Computed values

1. Na24Er7BiBr48 (P-1): r2SCAN+rVV10 B_0 22 GPa
2. trigonal SrInSnH (P3m1, no. 156): r2SCAN+rVV10 B_0 41 GPa
3. orthorhombic HfW15C16 (Fmm2, no. 42): r²SCAN B_0 385 GPa
4. orthorhombic PuMnAl2 (Cmcm, no. 63): r²SCAN B_0 74 GPa
5. orthorhombic GeSe (germanium(II) selenide) (Cmcm, no. 63): r2SCAN+rVV10 B_0 29 GPa; vs observed: GeSe (Pnma): bulk modulus 37.9 GPa
6. triclinic Hf14ZrWO32 (P1, no. 1): r²SCAN B_0 214 GPa
7. trigonal Hf2IrN2 (P-3m1, no. 164): r²SCAN B_0 186 GPa
8. orthorhombic Mn5Co6Ga (Cmmm, no. 65): r²SCAN B_0 202 GPa